Simulation summary

Task: estimate the evGW0 from r2SCAN result for ZnGa2GeP4 (I-42m).
Answer: least direct gap by evGW0 2.32 eV

Task: estimate the DFT (r2SCAN) result for La4Sc3AlO12 (P-1).
Answer: bulk modulus 170 GPa

Q: What does r2SCAN, from the Fermi surface give for Lu2CN (R-3m)?
A: The mean plasma frequency is 4.70 eV.

Q: What does DFT (r2SCAN) give for Sc3InO2 (Pmmn)?
A: The bulk modulus is 80 GPa.

Q: What does DFT (r2SCAN) give for TiNiB (Cmcm)?
A: The formation energy is -0.7 eV/atom.

Q: What does strained cells' levels (r2SCAN, without spin-orbit coupling) give for K2Na2InAl3Bi4Sb12 (Pm) (temperature: 600, bands: hse06, carriers: electrons, doping: 19)?
A: The electrons' deformation potential is 2.9 eV.

Q: What does DFT (r2SCAN) give for Y2Cu9Zn8 (R-3m)?
A: The bulk modulus is 116 GPa.

Task: estimate the DFT (r2SCAN) result for AgHg2PO4 (Pbam).
Answer: bulk modulus 70 GPa

Q: What does harmonic phonons in HSE06 (as a correction to r2SCAN's) give for LiO (C2/m) (element: O)?
A: The lowest optical phonon at Γ (negative if imaginary) by HSE06 is 259 cm⁻¹, the highest phonon at Γ without the LO shift by HSE06 is 562 cm⁻¹, the lowest phonon among the waves that double the cell (negative if imaginary) by HSE06 is -174 cm⁻¹, the most imaginary phonon (negative, or 0 if there is none) by HSE06 is -174 cm⁻¹ and the top of the phonon spectrum by HSE06 is 641 cm⁻¹.
As measured, LiO (P63/mmc) has a highest zone-centre phonon of 788 cm⁻¹ (powder, Raman).

Q: What does DFT (r2SCAN) give for TaGeSi (I4mm)?
A: The bulk modulus is 175 GPa.

Q: What does DFT (r2SCAN) give for LaMgPt (P-62m)?
A: The shear modulus is 24 GPa and the Young's modulus is 66 GPa.

Q: What does phonons at Γ and the response to a field (r2SCAN+rVV10) give for ThSnNSeI (Pmmn) (temperature: 600, bands: hse06, carriers: holes, doping: 19)?
A: The polar phonon's effective energy is 23 meV.

Task: estimate the r2SCAN+rVV10 result for the (11-1) surface of Cs6SBr (C2/m).
Answer: work function 1.9 eV

Q: What does r2SCAN+rVV10 give for Te4Se (P3121)?
A: The density is 5.99 g/cm³, the energy above competing phases is 3 meV/atom and the cohesive energy is 2.55 eV/atom.

Q: What does DFT (r2SCAN) give for BeGa2GeN4 (Pc)?
A: The formation energy is -0.7 eV/atom.

Task: estimate the DFT (r2SCAN) result for DyCuAl3 (I4mm).
Answer: resistivity at 300 K 12 μΩ cm

Task: estimate the r2SCAN+U result for Cs3MnO3 (P21/c).
Answer: bulk modulus 31 GPa

Task: estimate the DFT (r2SCAN) result for Ru3RhSb9Te3 (R3) (temperature: 300, grain: 50).
Answer: lattice thermal conductivity in its best direction at 300 K by the Boltzmann equation in r2SCAN 12.27 W/(m K), mean lattice thermal conductivity with one isotope of each element at 300 K by the Boltzmann equation in r2SCAN 12.14 W/(m K), share of the heat-carrying phonons' scattering that is by four-phonon collisions at 300 K by the Boltzmann equation in r2SCAN 3.3 %, free path beyond which half of the heat is carried at 300 K by the Boltzmann equation in r2SCAN 193.9 nm, lattice thermal conductivity along a at 300 K by the Boltzmann equation in r2SCAN 11.67 W/(m K) and lattice thermal conductivity along b at 300 K by the Boltzmann equation in r2SCAN 11.67 W/(m K)

Task: estimate the r2SCANh result for CuGaSi2AsP3 (P1) (remark: without LO-TO splitting).
Answer: highest zone-center phonon 495 cm-1

Task: estimate the perturbation theory (r2SCAN) result for B3 BeTe.
Answer: electronic permittivity, as AMSET was given it 6.9

Q: What does hybrid DFT (HSE06) give for chalcopyrite In0.5Ga0.5As?
A: The formation energy is -0.4 eV/atom.

Q: What does DFT (r2SCAN) give for ScZr2N3 (I4/mmm)?
A: The volume is 12 Å³/atom.

Q: What does r2SCAN+rVV10 give for Er2HfS5 (C2/m) (temperature: 300)?
A: The lattice thermal conductivity along c at 300 K by the Boltzmann equation in r2SCAN is 5.94 W/(m K).

Task: estimate the r2SCAN+rVV10 result for Cd2AsI (Pmn21).
Answer: theoretical Kane energy of the transition across the least direct gap 2.06 eV

Q: What does DFT (r2SCAN) give for Al3Ti8O16 (P-4m2)?
A: The magnetic moment is 0.1 μB/atom.

Q: What does DFT (r2SCAN) give for the (110) surface plane of AgCoPtO4 (Imma) (no spin)?
A: The ionization potential is 5.0 eV.

Task: estimate the Boltzmann equation in r2SCAN result for rock-salt InN.
Answer: share of the lattice thermal conductivity that is tunnelling between modes at 300 K by the Boltzmann equation in r2SCAN 1.94 %, ratio of the best direction's lattice thermal conductivity to the worst's at 300 K by the Boltzmann equation in r2SCAN 1.00, lattice thermal conductivity in its worst direction at 300 K by the Boltzmann equation in r2SCAN 14.48 W/(m K), mean width of the phonons, as a share of their frequency, at 300 K by the Boltzmann equation in r2SCAN 4.61 % and mean lattice thermal conductivity at 300 K by the Boltzmann equation in r2SCAN 14.48 W/(m K)
Measurements on InN (P63mc) find a thermal conductivity of 120 W/(m K) (295 K).

Task: estimate the DFT (r2SCAN) result for ordered Ba0.5Sr0.5O (R-3m).
Answer: bulk modulus 83 GPa

Task: estimate the DFT (r2SCAN) result for the (1-20) surface plane of Sc4Zr3O12 (P-1).
Answer: surface energy 1.2 J/m2

Task: estimate the r2SCAN with the gap of HSE06, with independent particles result for SiAsSe3 (R-3).
Answer: film's extinction coefficient k at 365 nm 1.88 and film's refractive index n at 365 nm 3.91

Q: What does hybrid DFT (HSE06) give for Mg3H4O (R-3m)?
A: The theoretical band gap is 5.0 eV.

Task: estimate the DFT (r2SCAN) result for Mg2Rh2B (Cmmm).
Answer: formation energy -0.4 eV/atom